Ni4SiGeO8 (space group F-43m) | DFT (LDA) (remark: doubtful) | largest on-site spin moment 1.522 Bohr magnetons | E_mix (ref. Ni2GeO4 and Ni2SiO4, both Fd-3m) 0.901 meV atom⁻¹
calcite-type TiBO3 | DFT-PBE | largest on-site spin moment 0.912 Bohr magnetons
LaSi2NbO8 (space group I-4m2), substitutional Ga impurity at the Si site (GaSi) (site 2 of 2), on 1 of 8 sublattice sites | DFT-r2SCAN | largest on-site spin moment 0.047 Bohr magnetons
MnI2 (space group P-3m1), sheet, 3 layers | WC (remark: not the ground state) | largest on-site spin moment 4.479 Bohr magnetons
CrTaO4(100) surface (space group Cmmm), thickness t = 13.0 Å | optB88-vdW | largest on-site spin moment 2.846 Bohr magnetons
NiWO4 (space group P2/c) | rSCAN | largest on-site spin moment 1.663 Bohr magnetons; vs experiment: ordered moment = 2.25 μB (for Ni, by neutron diffraction, on a single crystal)
Al6C3N2 (space group R-3m), neutral C vacancy (4-fold site), 33-atom cell | DFT (LDA) | largest on-site spin moment 0.000 Bohr magnetons
Cs4MnCoS4 (space group I222) | DFT-PBE | largest on-site spin moment 4.070 Bohr magnetons | polycrystalline shear modulus in the Voigt-Reuss-Hill approximation 8.55 GPa | isotropic Young's modulus in the Voigt–Reuss–Hill (VRH) scheme 22.86 GPa | ω_max(Γ) of the simulation cell 302.1 cm-1 | Hill-averaged Poisson ratio 0.337 | speed of sound (longitudinal, polycrystalline) 2.949 km s⁻¹
NiTiO2Br2 (space group Pmm2), two-dimensional structure, 2 ML | rev-vdW-DF2 | largest on-site spin moment 1.429 Bohr magnetons
VCrBr6, two-dimensional structure | DFT-HSE06 | largest on-site spin moment 3.139 Bohr magnetons
HfVTe4 (space group P2/m) | HSEsol | largest on-site spin moment 1.854 Bohr magnetons
černýite (Cu2CdSnS4), neutral vacant Cd site (VCd), supercell of 32 atoms | DFT (LDA) | largest on-site spin moment 0.000 Bohr magnetons